H1 In1 O2 [Pnnm] (on the lattice of HGaO2) was studied in r2SCAN, where its static k value equals 12.4.
ordered AlP₀.₇₅As₀.₂₅ [P4̄m2] (+2.25% biaxial strain in the (001) plane) was studied in PBE, where its static k value equals 10.9.
Within PBEsol, cubic Cs₃AlF₆ [Fm3̄m] (-1% uniaxial strain along [110]) is found to have a static k value of 12.1.
Experiment gives ScN (Fm-3m) a static permittivity of 29.5 (film, spectroscopic ellipsometry). Within PBEsol, zinc-blende ScN is found to have a static k value of 13.2.
Cu2 S4 W1 [P4̄2m] (-1.5% biaxial strain in the (001) plane) was studied in PBE+D3(BJ), where its static k value equals 6.9.
Within PBEsol, Al4PAs3 [R3m] is found to have a static k value of 11.3.
As1 K1 O2 [Pbcm] (+2% biaxial strain in the (100) plane) was studied in PBEsol, where its static k value equals 7.8.
Ca1 Ge1 Li2 O4 [I4̄2m] was studied in PBEsol, where its static k value equals 10.1.
LiHS [Ama2] was studied in PBEsol, where its static k value equals 5.3.
Hf1 O4 Sn1 [Cmmm] was studied in PBE, where its static k value equals 17.9.
Within PBE, Ba1 Mg1 O6 Ti2 [Pmm2] is found to have a static k value of 16.3.
Experimentally, unstrained Br1 K1 O3 (R3m) has a static permittivity of 7.3 (295 K, dielectric measurement at 2 MHz). Br1 K1 O3 [R3m] (-3% biaxial strain in the (0001) plane) was studied in PBE, where its static k value equals 5.8.